Computed values

Experimentally, BiSCl (Pnma) has a volume of 25.33 Å³/atom (diffraction). At the RPBE level, demicheleite-(Cl) (bismuth thiochloride) (Pnma) (remark: it relaxed far from the starting structure) shows a mean atomic volume of 38.1 Å³/atom.
In the lab, CuInSe2 (I-42d) shows a volume of 24.24 Å³/atom (diffraction). According to DFT-PBEsol, chalcopyrite copper indium selenide has a mean atomic volume of 24.1 Å³/atom.
According to r2SCANh, spinel CdIn2O4 (Fd-3m) has a ΔE_f of -1.70 eV/atom.
At the G0W0@r2SCAN, plus r2SCAN's shift by spin-orbit coupling level, antifluorite Na2Se (Fm-3m) (on the r2SCAN+rVV10 structure) shows a calculated energy band gap of 4.11 eV.
At the r2SCAN+rVV10 level, C54 titanium disilicide (Fddd) shows an atomization energy per atom of 5.41 eV/atom.
As measured, BaZrO3 (Pm-3m) has a band gap of 5.02 eV (powder, diffuse reflectance). At the evGW0 level, cubic barium zirconium oxide (Pm-3m) (at the r²SCAN equilibrium geometry) shows a calculated energy band gap of 5.40 eV.
In the lab, TmAu (Pm-3m) shows a volume of 21.73 Å³/atom (diffraction). According to DFT (LDA), B2 TmAu has a mean atomic volume of 20.6 Å³/atom.
According to RPBE, tellurantimony (diantimony tritelluride) (remark: it relaxed far from the starting structure; from a calculation that gave no moduli) has an elastic stiffness constant C11 of 43.8 GPa, an elastic stiffness constant C12 of 9.6 GPa, an elastic stiffness constant C13 of 0.4 GPa, an elastic stiffness constant C33 of 1.4 GPa, an elastic stiffness constant C44 of 0.0 GPa and an elastic stiffness constant C66 of 17.1 GPa.
At the r2SCANh level, rhombohedral titanous fluoride shows a calculated energy band gap of 1.70 eV.
Measurements on AgI (P63mc) find a volume of 34.03 Å³/atom (diffraction). According to BEEF-vdW, β-silver monoiodide has a mean atomic volume of 38.4 Å³/atom.
As measured, LiN3 (C2/m) has a formation enthalpy of 10.8 kJ/mol, or 0.028 eV/atom (298 K). At the r2SCAN+D4 level, lithium azide (C2/m) shows a ΔE_f of -0.20 eV/atom.
Experiment gives Ru (P63/mmc) a C33 of 624.2 GPa (hcp), a C44 of 181 GPa (hexagonal, single crystal, 298 K) and a C66 of 191.3 GPa (hcp, single crystal, 173 K). According to optB86b-vdW, hcp Ru (P63/mmc) has an elastic stiffness constant C33 of 674 GPa, an elastic stiffness constant C44 of 195 GPa and an elastic stiffness constant C66 of 201 GPa.
In the lab, TiRh (P4/mmm) shows a = 2.951, c = 3.354 Å (diffraction). At the HSEsol level, TiRh (P4/mmm) shows a cell length a of 2.904 angstrom and a c lattice constant of 3.379 angstrom.
At the MS2 level, antifluorite dilithium selenide shows a calculated smallest direct band-gap energy E_g,dir of 4.21 eV.
Experimentally, GdPt2 (Fd-3m) has a saturation moment per atom of 2.26 μB. At the revPBE level, C15 GdPt2 (remark: in its own antiferromagnetic order) shows a total magnetic moment per atom of 0.00 Bohr magnetons per atom.
According to DFT (r2SCAN), L21 Ru2MnGa has a ΔE_f of -0.34 eV/atom.
At the LC-ωPBE level, corundum-type Mg4Ta2O9 (at the r²SCAN equilibrium geometry) shows a calculated energy band gap of 11.60 eV.
As measured, Cd3P2 (P42/nmc) has a band gap of 0.55 eV (tetragonal, low (cryogenic) temperature). At the G0W0@HSE06 level, α-tricadmium diphosphide (at the r²SCAN equilibrium geometry) shows a calculated smallest direct band-gap energy E_g,dir of 0.61 eV.
According to RPBE, magnesium ditantalate (P4_2/mnm) has a ΔE_f of -2.70 eV/atom.
In experiments on TiAl3 (I4/mmm), the formation enthalpy is -146.4 kJ/mol (DO22, 298 K). At the DFT (LDA) level, D022 titanium trialuminide shows a ΔE_f of -0.41 eV/atom.
At the DFT (r2SCAN) level, alpha-ThSi2-type lanthanum disilicide shows a mean atomic volume of 21.9 Å³/atom.
As measured, ZnSe (F-43m) has a C44 of 40.7 GPa (cubic, single crystal, 298 K). At the DFT (r2SCAN) level, zinc monoselenide shows an elastic stiffness constant C33 of 90.1 GPa, an elastic stiffness constant C44 of 41.4 GPa and an elastic stiffness constant C66 of 41.4 GPa.
Measurements on TeCl4 (C2/c) find a volume of 30.23 Å³/atom (diffraction). At the optB88-vdW level, tellurium(IV) chloride (C2/c) shows a mean atomic volume of 29.4 Å³/atom.
In the lab, Ta2C (P-3m1) shows a formation enthalpy of -203 kJ/mol (298 K). According to optB86b-vdW, alpha-Ta2C (P-3m1) has a ΔE_f of -0.65 eV/atom.
Experiment gives CdGeAs2 (I-42d) a = 5.943, c = 11.217 Å (chalcopyrite, 298 K). According to SCAN, chalcopyrite cadmium germanium diarsenide (I-42d) has a cell length a of 5.966 angstrom and a c lattice constant of 11.304 angstrom.
In experiments on CoP3 (Im-3), the band gap is 0.43 eV (skutterudite, 298 K). At the DFT-PBE level, cobalt triphosphide (Im-3) shows a calculated energy band gap of 0.00 eV.
According to G0W0@HSE06, rock-salt VO (Fm-3m) (on the r2SCAN+U structure) has a calculated smallest direct band-gap energy E_g,dir of 3.70 eV.
Experimentally, PbS (Fm-3m) has a band gap of 0.41 eV (bulk). According to DD-r2SCANH, galena (lead monosulfide) (based on the r²SCAN-rVV10 crystal structure) (remark: without spin–orbit coupling, which may invert its bands) has a calculated energy band gap of 0.86 eV.
According to revTPSS, 1T-HfTe2 (P-3m1) has a mean atomic volume of 29.8 Å³/atom.
When ThO2 (Fm-3m) is measured, the volume is 14.63 Å³/atom (diffraction). According to optB88-vdW, thorianite (thorium(IV) oxide) has a mean atomic volume of 14.8 Å³/atom.
As measured, TiCoSb (F-43m) has a longitudinal speed of sound of 5.699 km/s, a transverse speed of sound of 3.23 km/s (half-Heusler, ceramic) and a Debye temperature of 417 K (half-Heusler, from elastic constants, sound velocity measurement). At the r2SCAN+D3 level, half-Heusler titanium cobalt antimonide (F-43m) shows a longitudinal sound velocity of 6.02 km/s, a speed of sound (shear) of 3.39 km/s and a Debye temp. of 441 K.
When Sm (R-3m) is measured, the ordered moment is 0.1 μB (rhombohedral, for Sm). At the rVV10 level, alpha-Sm (R-3m) (remark: 4f moments left out) shows a μ_spin(Sm) of 0.00 Bohr magnetons.